First-principles data

When the Nb_Te defect (3-fold site) in Ga2Te5 [I4/m] (1/20 substitution) is calculated with HISS, the theoretical widest gap near the Fermi level is 0.896 eV, the theoretical gap between filled and empty levels is 0.896 eV, the net spin moment of the cell is 1 μB and the largest spin moment on one atom is 0.782 μB. Measurements on Ga2Te5 (I4/m) find a smallest direct gap of 1.36 eV (film, optical absorption corrected for scattering).
We ran r2SCAN+SOC on a (010) slab of InTi4 [Immm] (5.8 Å thick) (remark: doubtful: it includes the strain energy of another functional's geometry) and found that its surface energy is 1.91 J/m².
When AgCsF6Zr [P312] is calculated with DFT-r2SCAN (remark: doubtful), the lattice constant c is 6.061 Å.
When the Se_Sb× defect in Sb2Se5Sn2 [P-3m1] (supercell size: 36 atoms, reference: pure elements) is calculated with DFT (LDA) (remark: doubtful: it includes the strain energy of another functional's geometry), the formation energy is 1.38 eV.
We ran vdW-DF2 on Sr3MnNi2O9 [P-3m1] and found that its density of states within about 0.4 eV of the Fermi level is 0.953 states/eV per atom, its spin polarisation near the Fermi level is 23.72 % and its largest spin moment on one atom is 2.146 μB.
When a (001) slab of Cr3Mn4 [I4/mmm] (9.7 Å thick) is calculated with DFT-HSE06, the work function is 4.24 eV.
We ran HSE12s on the W_Sc defect in ClHSc [R-3m] (1/8 substitution) and found that its density of states within about 0.4 eV of the Fermi level is 0.217 states/eV per atom.
We ran DFT-PBEsol on the Sr_i× defect in CrF6LiSr [P312] (supercell of 27 atoms) and found that its net spin moment of the cell is 11 μB.